| formula | space group | system | observed | theory | remark | result |
|---|---|---|---|---|---|---|
| Al2Sc2YN5 | #160 | (0001) biaxial strain, ε_∥ = -3%, ε_⊥ = 0 | - | DFT-r2SCAN | - | strain energy per atom 35.86 meV/atom; average of the two in-plane principal stresses (tension taken as positive) -18.50 GPa |
| In4NPSb2 | #156 | - | - | DFT-PBEsol | - | V/N 26.8 Å³ per atom |
| Cr2OTeCl2 | #59 | at p = 1 GPa | - | rVV10 | - | DOS near E_F (about ±0.4 eV) 0.486 states/eV per atom; spin polarization around the Fermi energy 85.36 %; highest spin magnetic moment among all atomic sites 2.972 Bohr magnetons |
| W10O29 | #10 | applied [001]–[010] shear of +2.4% | - | DFT-r2SCAN | - | d_min(O–first shell) 1.745 Å |
| VBa2O4 | #139 | - | - | DFT-PBEsol | - | theoretical VBM–CBM gap 0.00 eV |
| NiPdTa2Si4 | #6 | - | - | DFT-PBEsol | - | R at 589 nm 52.81 %; refractive index at a wavelength of 589 nm 3.750; absorption index k at 589 nm 3.037; refractive index at a wavelength of 193 nm 1.923; absorption index k at 193 nm 2.781 |
| Ba3Sr3Pb2SbGe3 | C2 | +2% biaxial strain in the (010) plane, other dimensions held | - | DFT-r2SCAN | - | DOS near E_F (about ±0.4 eV) 0.508 states/eV per atom; strain energy per atom 6.980 meV/atom; average of the two in-plane principal stresses (tension taken as positive) 1.504 GPa |
| Eu2H3Cl | #164 | (0001) biaxial strain, ε_∥ = +2.4%, ε_⊥ = 0 | - | DFT-PBEsol | - | theoretical VBM–CBM gap 0.00 eV |
| B5P2AsSb2 | R3m | - | - | DFT-r2SCAN | - | calculated density 4.931 g/cm^3; mean nearest-neighbor separation 2.055 Å; lattice parameter along the a axis 3.457 Å; unit-cell parameter c 84.79 Å; average nearest-neighbor distance at the 4-coordinate B site 2.120 Å |
| AgCuIn2Se2Te2 | C2 | - | - | r²SCANh | - | theoretical direct band gap 0.742 eV |
| VOF2 | #15 | - | - | DFT-PBEsol | - | DOS near E_F (about ±0.4 eV) 0.425 states/eV per atom; spin polarization around the Fermi energy 92.19 %; highest spin magnetic moment among all atomic sites 1.025 Bohr magnetons |
| C2H9N4O4As | Cc | at 0.5 GPa | - | DD-r²SCANH | - | theoretical VBM–CBM gap 8.58 eV |
| WSe2 | P-6m2 | at 1 GPa | WSe2 (1H monolayer, P63/mmc): hole mass 0.42 m_e (monolayer, doped, scanning SET compressibility) | rev-vdW-DF2 | - | directionally averaged hole effective mass (harmonic mean) 0.951 m_e |
| CrP2 | #194 | - | - | MS2 | - | average electron effective mass 0.73 m_e |
| CN6O | #62 | at p = 1 GPa | CN6O (Pnma) at ambient pressure: volume 13.58 Å³/atom (150 K, diffraction) | rev-vdW-DF2 | - | V/N 12.3 Å³ per atom |
| MgUBa2S6 | #225 | - | - | DFT-PBEsol | without LO-TO splitting | highest optical phonon frequency at Γ 420 cm-1 |
| AlScN2 | #8 | - | - | DFT-PBEsol | - | directionally averaged hole effective mass (harmonic mean) 0.324 m_e |
| PtHf2S2Se4 | #8 | [001] axis strained uniaxially by +1% | - | r²SCAN+D3(BJ) | - | average electron effective mass 1.57 m_e |
| Ir3Fe3Cu2 | Cmmm | -3.6% biaxial strain in the (001) plane | - | DFT-r2SCAN | - | net magnetization 1.37 Bohr magnetons per atom |
| Cu4Zr3Sc | #139 | ordered I4/mmm structure with 42% unlike-atom pairs | - | DFT-r2SCAN | - | calculated density 6.917 g/cm^3; mean nearest-neighbor separation 2.807 Å; lattice parameter along the a axis 4.618 Å; unit-cell parameter c 25.79 Å |
| SnSe | #216 | - | SnSe (Pnma): band gap 0.9 eV (approximate) | WC | - | theoretical VBM–CBM gap 0.00 eV |
| Sn4GeSe5 | #79 | - | - | DFT-PBEsol | - | formation energy -0.40 eV atom⁻¹ |
| Co | #213 | (001)-plane biaxial strain: -2.4% | unstrained Co (Fm-3m): volume 11.13 Å³/atom (diffraction) | MACE-MPA-0 (machine-learned potential) | - | V/N 10.9 Å³ per atom |
| SnZn3Ru4 | #139 | - | - | SevenNet-0 (machine-learned potential) | - | single-crystal elastic constant C44 42.08 GPa; Poisson's ratio (Voigt–Reuss–Hill average) 0.404; longitudinal wave velocity of the polycrystalline aggregate 4.706 km s⁻¹; polycrystalline shear wave velocity 1.889 km s⁻¹; Debye temperature from elastic constants 260.0 K |